In the lab, CrSb2 (I4/mcm) shows a saturation moment per atom of 0.4 μB (saturation moment). According to rSCAN, CuAl2-type CrSb$_2$ (No. 140) (opposite spins on successive (110) layers) has a magnetic moment per atom of 0.00 μB per atom.
According to GGA-PBEsol, Sc$_2$GaAlO$_6$ (No. 187) (-2% biaxial strain parallel to (0001)) has an electron effective mass of 0.60 m₀.
In experiments on K0.5Bi0.5TiO3 (alloy, tetragonal, P4mm) at ambient pressure, the density is 5.77 g/cm³ (ceramic, 298 K, X-ray density, powder XRD Rietveld). At the r²SCAN level, KBiTi$_2$O$_6$ (No. 225) (at a pressure of 2 GPa) shows a cell parameter a of 7.757 Å, a crystal density of 6.259 g/cm^3, a mean nearest-neighbour distance of 2.100 Å, a d$_{min}$(K–first shell) of 2.742 Å, a d$_{max}$ from K to its first coordination shell of 2.742 Å and a ΔV/V$_0$ of -1.002 %.
At the PET-OMat-S (machine-learned potential) level, CoCuInSb (No. 31) (+2.4% biaxial strain parallel to (001)) shows a strain energy per atom of 6.224 meV atom⁻¹ and a direction-averaged in-plane stress σ$_{ip}$ (positive for tension) of 2.332 GPa.
According to PET-OMAD-S (machine-learned potential), TiMo3 (R-3m) has an atomic volume of 15.3 Å^3/atom.
At the HSE level, sulvanite-type Cu3TaS4 (P-43m) shows a calculated E$_g$ (direct) of 3.466 eV.
Experiment gives ZrC (Fm-3m) a volume of 12.98 Å³/atom (298 K, diffraction). According to GGA-PBE, cubic ZrC has an atomic volume of 13.0 Å^3/atom.
When SrO (Fm-3m) is measured, the volume is 17.19 Å³/atom (298 K, diffraction). According to rev-vdW-DF2, SrO (P4/nmm) has an atomic volume of 17.0 Å^3/atom.
According to PET-OMat-S (machine-learned potential), ZrTiO$_4$ (No. 119) (+3% biaxial strain parallel to (001)) has an atomic volume of 13.5 Å^3/atom.
At the MACE-MPA-0 (machine-learned potential) level, CuZnO$_2$ (No. 156) shows a lowest zone-centre optic mode frequency (negative when imaginary) of 32.49 cm⁻¹.
Experimentally, InBr (Cmcm) has a volume of 32.67 Å³/atom (diffraction). At the r²SCAN level, InBr (No. 63) shows an atomic volume of 32.6 Å^3/atom.
According to r²SCAN, RhAgSi2 (Pmn21) (at 6 GPa) has a calculated band gap of 0.00 eV.
According to PBE+D3(BJ), WTiO$_4$ (No. 187) has a crystal density of 7.178 g/cm^3, a mean nearest-neighbour distance of 2.021 Å, a cell parameter a of 2.846 Å, a c-axis lattice parameter of 9.756 Å and a mean Ti-site bond distance (CN = 6) of 1.994 Å.
According to rev-vdW-DF2, PtSnV$_2$Se$_8$ (No. 156) (+1% biaxial strain parallel to (0001)) has a cell parameter a of 3.684 Å, a c-axis lattice parameter of 22.75 Å, a crystal density of 6.505 g/cm^3, a mean nearest-neighbour distance of 2.580 Å, a d$_{min}$(Se–first shell) of 2.514 Å and a d$_{max}$ from Se to its first coordination shell of 2.702 Å.
Experimentally, CoFe0.5Al0.5 (Pm-3m) has an ordered moment of 2.68 μB (film, 10 nm, for Fe, 300 K, XMCD sum rules). At the PBE+rVV10L level, Co2FeAl (Fm-3m) (+0.5% uniaxial strain along [001]) shows a Fermi velocity averaged over the Fermi surface of 6.397 10⁵ m/s and a largest atomic spin magnetic moment of 2.750 Bohr magnetons.
According to HSE, Ba2Sn (Pnma) (+4.5% uniaxial strain along [001]) has a calculated E$_g$ (direct) of 0.396 eV.
At the GFN1-xTB (tight binding) level, InAlP$_2$ (No. 115) (+2% uniaxial deformation along [001]) shows a strain energy per atom of 1.525 meV atom⁻¹ and a uniaxial stress (tension positive) of 1.054 GPa.
According to PET-OMAD-S (machine-learned potential), C15 TaV2 (Fd-3m) (+3.6% biaxial strain in the (001) plane) (remark: without LO-TO splitting) has a highest Γ-point phonon frequency of 363 cm⁻¹.
According to GGA-PBEsol, Nb$_2$VN$_3$ (No. 12) (+3% biaxial strain parallel to (001)) has a density of states N(E) averaged over approximately E$_F$ ± 0.4 eV of 0.323 states/eV per atom, a strain energy per atom of 33.97 meV atom⁻¹ and a direction-averaged in-plane stress σ$_{ip}$ (positive for tension) of 17.78 GPa.
At the r²SCAN level, Ba2SrTi3O9 (Pmm2) (remark: doubtful) shows a harmonic average of the effective mass of holes over crystal directions of 1.227 m₀.
According to GGA-PBEsol, ScGe2NbO8 (I-4) (+2% uniaxial strain along [001], other dimensions held) has a calculated band gap of 2.96 eV.
According to SevenNet-0 (machine-learned potential), Co$_2$NiSi$_6$ (No. 164) ((0001) plane strained biaxially by -3.6%, remaining dimensions unchanged) (remark: without LO-TO splitting) has a highest Γ-point phonon frequency of 458 cm⁻¹.
According to r²SCAN, Cd$_2$Zn$_2$Se$_3$Te (No. 8) has an atomic volume of 27.1 Å^3/atom.
At the GW (G0W0@PBE) level, YAl$_3$N$_4$ (No. 65) (+1.5% biaxial strain parallel to (001)) shows a calculated band gap of 2.64 eV.